{"formula": "La2O2(SO4)", "sg": "C2/c, no. 15", "xc": "RPBE", "vL [km s⁻¹]": 4.99, "shear wave velocity [km s⁻¹]": 2.45, "θD [K]": 333, "experiment": "Debye temperature 360 K (powder, calorimetric, common value for Y, La, Eu compounds, ±50 K)"}
{"formula": "rock-salt SnTe", "xc": "LAK", "second-order elastic constant C33 [GPa]": 96.5, "second-order elastic constant C44 [GPa]": 17.4, "second-order elastic constant C66 [GPa]": 17.4, "experiment": "C44 9.7 GPa (single crystal)"}
{"formula": "Na2Be4(B2O5)(BO3)2", "sg": "P1, no. 1", "xc": "PBE0", "lattice parameter along the a axis [Å]": 8.821, "b lattice parameter [Å]": 12.799, "unit-cell parameter c [Å]": 15.223, "α [degrees]": 89.98, "∠(a, c) [degrees]": 89.97, "lattice angle γ [degrees]": 69.77}
{"formula": "Y2C electride", "xc": "DFT-r2SCAN", "volume [Å³ per atom]": 23.2, "experiment": "volume 22.71 Å³/atom (diffraction)"}
{"formula": "ScOs2", "sg": "P63/mmc, no. 194", "xc": "revPBE", "E_f [eV per atom]": -0.38}
{"formula": "rock-salt NaCl", "sg": "Fm-3m, no. 225", "xc": "PET-MAD (a learned potential that was trained on r2SCAN), at its own relaxed structure and not DFT's", "volume [Å³ per atom]": 22.0, "experiment": "volume 22.43 Å³/atom (298 K, diffraction)"}
{"formula": "marcasite-type FeSe2", "sg": "Pnnm, no. 58", "xc": "rev-vdW-DF2", "vL [km s⁻¹]": 5.93, "shear wave velocity [km s⁻¹]": 3.64, "θD [K]": 468, "experiment": "Debye temperature 366 K (calorimetric)"}
{"formula": "rock-salt YbSe", "sg": "Fm-3m", "xc": "revPBE", "E_f [eV per atom]": -1.86, "experiment": "formation enthalpy -443.9 kJ/mol (298 K, mean of second and third law, EuSe thermal functions used, Knudsen weight loss)"}
{"formula": "Heusler Ru2TiSn", "xc": "DFT-PBEsol", "theoretical bandgap [eV]": 0.00}
{"formula": "α-KNO3", "xc": "PBE+D3", "theoretical bandgap [eV]": 2.98}
{"formula": "scheelite SrWO4", "sg": "I41/a, no. 88", "xc": "DFT-PBE", "volume [Å³ per atom]": 15.2}
{"formula": "perovskite KCoF3", "xc": "BLYP", "εs": 9.7, "experiment": "static permittivity 7.04 (capacitance at 100 kHz)"}
{"formula": "half-Heusler ZrNiSn", "xc": "optB88-vdW", "volume [Å³ per atom]": 19.3, "experiment": "volume 18.91 Å³/atom (diffraction)"}
{"formula": "columbite-type MgNb2O6", "xc": "PBE0", "theoretical bandgap [eV]": 6.07, "experiment": "optical gap 4.2 eV (single crystal, 15 K, optical absorption edge)"}
{"formula": "spinel CoCr2O4", "xc": "BLYP", "lattice parameter along the a axis [Å]": 8.449, "experiment": "a = 8.32 Å (spinel)"}
{"formula": "B6O", "sg": "R-3m, no. 166", "xc": "LAK", "second-order elastic constant C33 [GPa]": 489, "second-order elastic constant C44 [GPa]": 194, "second-order elastic constant C66 [GPa]": 256}